Calculated properties

| crystal | symmetry | system | method | remark | result | expt. |
|---|---|---|---|---|---|---|
| BaMoF6 | R-3 | - | DFT (PBEsol) | - | volume 23 A^3/atom | - |
| GaCu<sub>2</sub>CoSc<sub>4</sub> | R-3m, No. 166 | - | r2SCAN meta-GGA | - | volume 17 A^3/atom | - |
| SnMg<sub>2</sub>SiN<sub>4</sub> | I-4, No. 82 | -1.5% biaxial strain in the (001) plane | DFT (PBEsol) | - | lowest optical phonon frequency at Γ (imaginary shown as negative) 220.8 cm-1; mean electronic dielectric constant ε<sub>∞</sub> 5.257; static refractive index n(0) averaged over directions 2.293; birefringence (n<sub>e</sub> − n<sub>o</sub>) 0.090 | - |
| AlCuPt<sub>2</sub> | P4/mmm, No. 123 | - | r2SCAN meta-GGA | - | density of electronic states g(E) within roughly 0.2 eV on either side of the Fermi level 0.184 states/eV per atom; average electron speed at the Fermi level 6.470 10⁵ m/s | - |
| MgSr<sub>2</sub>BN<sub>3</sub> | P4/mmm, No. 123 | - | MACE-MPA-0 (machine-learned potential) | - | C<sub>44</sub> 15.42 GPa; ν<sub>H</sub> 0.360; longitudinal wave speed c<sub>L</sub> in a polycrystal 5.583 km/s; transverse acoustic velocity v<sub>T</sub> in polycrystalline form 2.611 km/s; elastic Debye temperature θ<sub>D</sub> 346.4 K | - |
| CsCuBr3 | I4/mmm | +0.8% uniaxial strain along [001] | HSE06 hybrid DFT | - | volume 33 A^3/atom | unstrained CsCuBr3 (C2221): volume = 30.98 Å³/atom (diffraction) |
| NiSrF<sub>4</sub> | Cmcm, No. 63 | on the lattice of SrHgF4 | r2SCAN meta-GGA | - | mean nearest-neighbor separation 2.258 Å; average distance from the Ni site to its 6 nearest neighbors 2.179 Å | - |
| ScGe<sub>2</sub>SbTe<sub>5</sub> | P3m1, No. 156 | - | r²SCAN+rVV10 | - | harmonic average of the effective mass of holes over crystal directions 0.117 mₑ | - |
| AlPdNiSrSi | Pma2, No. 28 | - | DFT (PBEsol) | - | volume 18 A^3/atom | - |
| HfCrF<sub>6</sub> | I4/mmm, No. 139 | spins alternating (001) planes | HSE06 hybrid DFT | doubtful: it includes the strain energy of another functional's geometry | total energy with respect to the ferromagnetically initialized calculation -4.59 meV per Cr atom | - |
| Zn<sub>2</sub>RaP<sub>2</sub> | P-3m1, No. 164 | on the lattice of RaCd2P2 | HSE06 hybrid DFT | - | calculated minimum direct band gap 1.040 eV | - |
| C<sub>2</sub>H<sub>8</sub>MnN<sub>2</sub>O<sub>4</sub>Te<sub>2</sub> | P2<sub>1</sub>/c, No. 14 | at 8 GPa | DFT-LDA | - | maximum atom-resolved spin moment 4.261 μ_B | - |